Calculated properties

Within PBE, tetragonal niobium arsenide (NbAs) in I4_1md, #109 (P = 2.5 GPa) is found to have an atomic volume of 17 Å^3/atom. Experimentally, NbAs (I41md) at ambient pressure has a volume of 17.39 Å³/atom (diffraction).

CrB-type nickel monoboride (-1.2% equibiaxial strain in (100)) was studied in AM05, where its average DOS within approximately ±0.2 eV of the Fermi level equals 0.281 states/eV per atom, its average electron speed at the Fermi level equals 4.488 10⁵ m/s, its E_strain equals 2.633 meV/atom and its average in-plane stress (σ_xx + σ_yy)/2 (tensile > 0) equals -4.645 GPa.